DFT results

Calculations on Mg2STe (#160) (+4.5% shear, axes [1-100] and [0001]) with DFT-PBEsol (remark: without LO-TO splitting) yield an ω_max(Γ) of 367 cm-1.
With DFT-r2SCAN, we obtain for Cs4Cd2SnSi (#38) (with the lattice vectors of Cs4Zn2SnSi) (remark: without LO-TO splitting) an ω_max(Γ) of 305 cm-1.
Calculations on Ti3SnC (#221) with DFT-r2SCAN (remark: without LO-TO splitting) yield an ω_max(Γ) of 615 cm-1.
Calculations on Mo2AlC (#166) with DFT-PBEsol (remark: without LO-TO splitting) yield an ω_max(Γ) of 655 cm-1.
With DFT (LDA), we obtain for NbAu2 (P6/mmm) (remark: without LO-TO splitting) an ω_max(Γ) of 191 cm-1.
Calculations on Ba2ZnGa (#123) with PET-OMat-S (machine-learned potential) (remark: without LO-TO splitting) yield an ω_max(Γ) of 93 cm-1.
With DFT-PBEsol, we obtain for Pb4S6SeTe (R3m) (remark: without LO-TO splitting) an ω_max(Γ) of 324 cm-1.
Calculations on TaMo5 (#65) ((001) plane strained biaxially by +1%) with EAM (force field) (remark: without LO-TO splitting) yield an ω_max(Γ) of 273 cm-1.
With r²SCAN+D3(BJ), we obtain for NbS2IBr (#2) (remark: without LO-TO splitting) an ω_max(Γ) of 593 cm-1.
Calculations on hcp cobalt (#194) (-1% axial strain in the [1-100] direction) with PET-OMat-S (machine-learned potential) (remark: without LO-TO splitting) yield an ω_max(Γ) of 264 cm-1.
Calculations on Ag2ZrP2 (#164) with WC (remark: without LO-TO splitting) yield an ω_max(Γ) of 296 cm-1.
Calculations on aluminum oxide (#194) (pressurized to 4 GPa) with DFT-r2SCAN (remark: without LO-TO splitting) yield an ω_max(Γ) of 891 cm-1. In the lab, Al2O3 (corundum, R-3c) at ambient pressure shows a highest zone-centre phonon of 751 cm⁻¹ (ceramic, Raman backscattering).